First-principles data

Li-Mg-Sc-Pt compound LiMg3Sc4Pt4 in P-1, no. 2 | PBEsol | density of states within about 0.4 eV of the Fermi level 0.607 states/eV per atom | shear modulus (Hill average) 36.73 GPa | Young's modulus (Hill average) 98.51 GPa | highest zone-centre vibration of the computed cell 479.4 cm⁻¹ | energy of mixing from MgScPt and LiScPt in the Cmcm structure 2.351 meV/atom | Poisson's ratio (Hill average) 0.341
Y2Cu2Sn2Se5S in P1, no. 1 | BEEF-vdW | formation energy -1.0 eV/atom
zirconium nitride (Zr3N2) in R-3m, no. 166, ε = +2.4% along [1-100], all other strain components zero | r²SCAN | density of states within about 0.2 eV of the Fermi level 0.427 states/eV per atom | energy relative to the unstrained cell 9.291 meV/atom | uniaxial stress, positive in tension 8.383 GPa
magnesium gallium hafnium oxide (MgGa2HfO6) in R3, no. 146 | PBEsol | lowest optical phonon at the zone centre (negative if imaginary) 140.2 cm⁻¹
CaInFeF6 in P312 | SevenNet-l3i5 (machine-learned potential) | elastic constant C44 8.00 GPa | Poisson's ratio (Hill average) 0.346 | longitudinal speed of sound in a polycrystal 3.471 km/s | transverse speed of sound in a polycrystal 1.684 km/s | elastic Debye temperature 213.4 K
CoGeN2 in P6_3/mmc, no. 194 | WC | lowest optical phonon at the zone centre (negative if imaginary) 64.80 cm⁻¹
ordered In0.2Ga0.8As in I-4m2, no. 119 | HSE06 | calculated smallest direct gap 1.081 eV [experiment: In0.2Ga0.8As (alloy, F-43m): band gap = 1.13 eV (film, 300 K, direct; epitaxial single crystal on (100) GaAs, n = 1e17-1e18 cm-3, electroreflectance)]
BaIn2TeSe3 in C2, no. 5 | r²SCAN | volume 34 Å³/atom
ordered Cd0.625Hg0.375S in P3m1, no. 156, -1% isotropic strain within the (0001) plane | vdW-DF3-opt2 | calculated band gap 0.2 eV
cadmium yttrium lead oxide (CdY2PbO6) in R3, no. 146, at the lattice parameters of CdBi2PbO6 | HSE06 | lowest optical phonon at the zone centre (negative if imaginary) 58.30 cm⁻¹
chalcopyrite AgGaTe2, +1.5% isotropic strain within the (110) plane | PBEsol (remark: without LO-TO splitting) | highest zone-center phonon 196 cm-1
Nb3WCN2 in Imm2, no. 44 | r²SCAN | density 10.11 g/cm³ | mean distance to the nearest neighbour 2.148 Å | lattice constant a 4.380 Å | lattice constant b 4.401 Å | lattice constant c 8.565 Å | mean distance from the W site to its 4 nearest neighbours 2.154 Å
Ti-Pt compound Ti3Pt in Pm-3n, no. 223, pressure: 1.5 GPa | MEAM (force field) | volume 16 Å³/atom [experiment: Ti3Pt (Pm-3n) at ambient pressure: volume = 15.91 Å³/atom (diffraction)]
strontium copper gallium nitride (SrCuGaN) in P4/nmm, no. 129 | r²SCAN | lattice constant a 3.785 Å | lattice constant c 9.581 Å | density 5.684 g/cm³ | mean distance to the nearest neighbour 2.185 Å
Zr-Ga compound Zr2Ga in P6_3/mmc, no. 194 | MACE-MPA-0 (machine-learned potential) | volume 20 Å³/atom [experiment: Zr2Ga (I4/mcm): volume = 20.39 Å³/atom (diffraction)]
Ti2GaSn in I-4m2 | PET-OMat-S (machine-learned potential) | volume 18 Å³/atom
TaW4Ru in P-3m1 | PBEsol | density of states within about 0.2 eV of the Fermi level 0.778 states/eV per atom | shear modulus (Hill average) 130.6 GPa | Young's modulus (Hill average) 342.7 GPa | elastic constant C11 469.8 GPa | elastic constant C12 213.6 GPa | elastic constant C13 218.1 GPa
Rb2HgGeSe4 in I-42m, no. 121, -1.5% isotropic strain within the (100) plane | PBEsol | lowest optical phonon at the zone centre (negative if imaginary) 32.90 cm⁻¹ | mean electronic relative permittivity 6.261 | long-wavelength refractive index (mean over directions) 2.502
Na2MgC2O6 in R-3m, no. 166 | HSE06 | formation energy -2.0 eV/atom
ordered In0.75Ga0.25Sb in I-42m, no. 121 | PET-OMAD-S (machine-learned potential) | volume 33 Å³/atom
delafossite PdCoO2 in R-3m, no. 166, +1.2% isotropic strain within the (0001) plane | vdW-DF2 | lowest optical phonon at the zone centre (negative if imaginary) 146.1 cm⁻¹
niobium sulfide (Nb3S2) in I4/mmm, no. 139 | r2SCAN+D3(BJ) | density of states within about 0.4 eV of the Fermi level 0.522 states/eV per atom
ordered Zr4Al0.5Ga0.5 in P4/m, no. 83 | HSE06 | calculated band gap 0.0 eV
Co-Ni-Pd compound CoNiPd in Imm2, no. 44 | r²SCAN | magnetic moment 1.0 μB/atom